Calculated properties

GaMn2Re [#225] by HSE12 → shear modulus (VRH average) 163.0 GPa, Hill Young's modulus E_H 411.9 GPa, stiffness matrix element C11 484.8 GPa, stiffness matrix element C12 193.0 GPa, stiffness matrix element C44 175.5 GPa, isotropic Poisson ratio (VRH) 0.264
Al3InP3As [#25], +1.5% biaxial strain in the (001) plane by LDA → computed minimum direct energy gap 1.448 eV
Mg3LiKO4 [#8] by GGA-PBEsol → computed minimum direct energy gap 3.384 eV
NbS2 (niobium disulfide) [#166], -1.5% biaxial strain in the (0001) plane by optB88-vdW → DOS near E_F (about ±0.2 eV) 0.590 states/eV per atom, ⟨v_F⟩ 4.348 10⁵ m/s, ΔE vs. the undeformed cell 4.986 meV atom⁻¹, average in-plane stress (tensile positive) -2.823 GPa
B2 RuV, +3% uniaxial strain along [111] by OFR2 → V/N 13 Å³/atom [measured: unstrained RuV (Pm-3m): volume = 13.37 Å³/atom (diffraction)]
Pd2ZrMg [#139] by HISS → DOS near E_F (about ±0.4 eV) 0.501 states/eV per atom
Li5PS [#123] by r²SCAN+D3(BJ)-ATM → static ε_r 14
AlScN2 [#156], +2% biaxial strain in the (11-20) plane, other dimensions held by RS-DDH → computed minimum direct energy gap 4.502 eV
CuAlTe2 [I-42d], +3% biaxial strain in the (100) plane, other dimensions held by r²SCAN (remark: without LO-TO splitting) → ω_max(Γ) 300 cm-1
MgZr2Zn [P4/mmm] by GGA-PBEsol → room-temperature resistivity 28 μΩ-cm
Al3Rh2Ti [#123] by r²SCAN+rVV10 → V/N 14 Å³/atom
In3GaAs4 [#10], at 6 GPa by r²SCAN → V/N 21 Å³/atom
Mg2Ti3 [#166], -2.4% biaxial strain in the (0001) plane by GGA-PBEsol → V/N 18 Å³/atom
Mn2Sr2OTe2F2 [#139], -1.5% uniaxial strain along [110], other dimensions held by r²SCAN → magnetization M 0.0 μB per atom
Hg2GeSiAs4 [#82] by r²SCAN0 → V/N 24 Å³/atom
VFeSb [P63/mmc], +1.5% uniaxial strain along [1-100] by r²SCAN (remark: doubtful: the cells may differ in a second way, such as a distortion that only some of them made, so their differences needn't come from the stated change) → V/N 16 Å³/atom
HfSi2GeO8 [#35], at 4.5 GPa by r²SCAN → longest center-to-vertex distance in the Si coordination polyhedron 1.887 Å, (V − V_0)/V_0 -1.661 %
InZr2N [#194], -1% biaxial strain in the (11-20) plane by PET-OMAD-S (machine-learned potential) → V/N 17 Å³/atom
Ga3In3Sb5As [#156] by PET-OMat-S (machine-learned potential) → bulk elastic modulus 40 GPa
TaBaO3 [#221], on the lattice of BaScO3 by GGA-PBEsol → DOS near E_F (about ±0.2 eV) 0.248 states/eV per atom, Drude ħω_p (rms average over x, y and z) 4.733 eV, orientation-averaged ρλ product 15.46 10⁻¹⁶ Ω m²
CaSrBa3O5 [#8] by GGA-PBEsol → orientationally averaged electronic relative permittivity ε_r,∞ 4.192, static refractive index n(0) averaged over directions 2.047
CdSn5Se6 [#12], on the lattice of Sn5GeSe6 by SCAN+rVV10 → computed bandgap 0.2 eV
CoSn [P63/mmc] by GGA-PBEsol (remark: without LO-TO splitting) → ω_max(Γ) 226 cm-1
Ag4HfTe3S [Cm] by LDA → computed bandgap 1.0 eV
AgAlS2 (silver aluminum sulfide) [#156], -0.5% biaxial strain in the (10-10) plane by HSE → V/N 18 Å³/atom [measured: unstrained AgAlS2 (P3m1): volume = 18.14 Å³/atom (diffraction)]
GaAlIn2P3As [#8], +1% biaxial strain in the (010) plane, other dimensions held by r²SCAN → ΔE vs. the undeformed cell 2.608 meV atom⁻¹, average in-plane stress (tensile positive) 1.736 GPa
AlGe2Sb [#122] by HSE → lowest zone-centre optic mode frequency (negative when imaginary) 68.17 cm-1
Fe2PbS4 [#87] by GGA-PBEsol → lowest zone-centre optic mode frequency (negative when imaginary) -48.84 cm-1
Hf3MgO4 [#221], on the lattice of MgHf3N4 by HSE (remark: without LO-TO splitting) → ω_max(Γ) 417 cm-1
TaSiC2 [#186] by SevenNet-l3i5 (machine-learned potential) → E_form 0.0 eV atom⁻¹
CdSrRb2As2 [#115] by PET-MAD-S 1.6 (machine-learned potential) → shear modulus (VRH average) 13.12 GPa, Hill Young's modulus E_H 33.26 GPa, stiffness matrix element C11 46.30 GPa, stiffness matrix element C12 14.88 GPa, stiffness matrix element C13 14.10 GPa, stiffness matrix element C33 37.28 GPa
Cu3BaB2 [#191] by TM (remark: doubtful: it includes the strain energy of another functional's geometry) → E_form 0.3 eV atom⁻¹